First-principles data

crystal, space group, system, theory, result, measured
Nd3Te4, I-43d, -, vdW-DF3-opt2, volume 30 A^3/atom, volume = 29.95 Å³/atom (diffraction)
seligmannite (PbCuAsS3), -, -, rev-vdW-DF2, length of lattice vector a 7.674 Å; lattice constant b 8.082 Å; lattice constant c 8.754 Å, "a = 7.634 Å (X-ray back-reflection, on the paper's own axes)"
K2CuGa3Se6, C2/c, -, vdW-DF3-opt2, volume 26 A^3/atom, "volume = 26.18 Å³/atom (293 K, diffraction)"
BaMn2P2, I4/mmm, -, DFT (r2SCAN), E_f -1.1 eV/atom, -
sinoite (Si2ON2), -, -, r2SCANh, length of lattice vector a 8.868 Å; lattice constant b 5.492 Å; lattice constant c 4.848 Å, "a = 8.871, b = 5.491, c = 4.85 Å (diffraction, on the paper's own axes)"
TiS3, P2_1/m, -, r2SCANh, computed band-gap energy 1.1 eV, band gap = 1.3 eV
CaIrO3, Cmcm, -, "r2SCAN, corrected for spin-orbit coupling", E_f -1.9 eV/atom, -
rocksalt LiCl, Fm-3m, -, vdW-DF2, shear modulus (isotropic average) 19.6 GPa; polycrystalline Young's modulus E 49.0 GPa; ν (polycrystalline) 0.250; elastic stiffness coefficient c11 49.9 GPa; elastic stiffness coefficient c12 24.0 GPa; elastic stiffness coefficient c13 24.0 GPa, "shear modulus = 19.23 GPa (rock salt, 295 K, Hill average of single-crystal constants, ultrasonic pulse), Young's modulus = 47.97 GPa (NaCl structure, polycrystal, 298 K, Voigt-Reuss-Hill average of single-crystal constants, from single-crystal elastic constants), Poisson's ratio = 0.248 (rock salt, 295 K, Hill average of single-crystal constants, ultrasonic pulse), C11 = 49.4 GPa (rock-salt, single crystal, 298 K), C12 = 22.8 GPa (NaCl structure, single crystal, 298 K, adiabatic, ultrasonic)"
FeB-type YPt, Pnma, -, BLYP, length of lattice vector a 7.254 Å; lattice constant b 4.546 Å; lattice constant c 5.674 Å, -
OsSe2, Pa-3, -, DFT (r2SCAN), volume 18 A^3/atom, volume = 17.52 Å³/atom (diffraction)
SrMn2As2, P-3m1, -, r2SCAN+D4, length of lattice vector a 4.305 Å; lattice constant c 7.308 Å, "a = 4.29, c = 7.24 Å (trigonal, corrugated honeycomb Mn layers, single crystal, 5 K, single-crystal neutron diffraction)"
cubic BaSnO3, Pm-3m, on the r2SCAN+rVV10 structure, DFT (r2SCAN), ion-clamped dielectric constant 4.31, "electronic permittivity = 4.3 (cubic perovskite, single crystal, 300 K, spectroscopic ellipsometry)"
L12 TaRh3, Pm-3m, -, r2SCANh, volume 14 A^3/atom, volume = 14.38 Å³/atom (diffraction)
Ba2SmInSe5, Cmc2_1, -, MS2, length of lattice vector a 4.306 Å; lattice constant b 19.029 Å; lattice constant c 13.341 Å, "a = 4.287, b = 18.805, c = 13.25 Å (153 K, diffraction, on the paper's own axes)"
AlBr3, P2_1/c, -, r2SCAN0, volume 35 A^3/atom, "volume = 34.16 Å³/atom (293 K, diffraction)"
Mn3Al2Si3O12 garnet, -, -, MS2, volume 10 A^3/atom, "volume = 9.77 Å³/atom (103 K, diffraction)"